First-principles data

orthorhombic GeAsSe in Pnna, biaxially strained by +0.75% in the (001) plane / rev-vdW-DF2 / volume: 25.9 Å³ per atom [lab value: unstrained GeAsSe (Pnna): volume 24.94 Å³/atom (diffraction)]
tetragonal Ti₅WV₄ in P4/mmm, at 4 GPa / MACE-MPA-0 (machine-learned potential) / volume: 14.4 Å³ per atom
AgAl3Bi2Se2 in P-4m2, at 1 GPa / r2SCAN / volume: 27.7 Å³ per atom
monoclinic Fe₂PdPtTe₈ in C2/m, biaxially strained by -1% in the (001) plane / PET-OMat-S (machine-learned potential) / volume: 24.2 Å³ per atom
orthorhombic Ir₈FeCo in Cmmm / MACE-MPA-0 (machine-learned potential) / volume: 13.9 Å³ per atom
tetragonal ordered In₀.₅Al₀.₅P in P4̄m2, +1% uniaxial deformation along [001] / r2SCAN / volume: 23.0 Å³ per atom
trigonal ordered Ga₀.₅Al₀.₅As in P3m1 / r2SCAN / volume: 22.8 Å³ per atom
tetragonal Ni₂AuZn in I4/mmm, biaxially strained by -0.75% in the (001) plane / PET-OMat-S (machine-learned potential) / volume: 13.2 Å³ per atom
Bi2Te3O10 in C2/c, -0.75% biaxial strain in the (001) plane / r2SCAN / volume: 16.1 Å³ per atom
orthorhombic Cu₂HgSiO₄ in Pmn2₁, -0.75% uniaxial deformation along [010] / r2SCAN / volume: 12.0 Å³ per atom
tetragonal Ca₃BeN₂O in P4/mmm / HSE06 / volume: 14.2 Å³ per atom
Y2ZnSi in P4/mmm / SevenNet-0 (machine-learned potential) / volume: 21.9 Å³ per atom
triclinic Lu₃CuO₆ in P1̄, -1.5% uniaxial deformation along [010] / r2SCAN / volume: 12.2 Å³ per atom
Y3PtLi2 in P-3m1 / r2SCAN / volume: 22.8 Å³ per atom
monoclinic Hf₄FeCuP₂ in Pm, +3% uniaxial deformation along [001] / PET-OMat-S (machine-learned potential) / volume: 16.7 Å³ per atom
rhombohedral Sn₂Ge₂Si₃ in R3m, biaxially strained by +0.8% in the (0001) plane / SevenNet-l3i5 (machine-learned potential) / volume: 25.5 Å³ per atom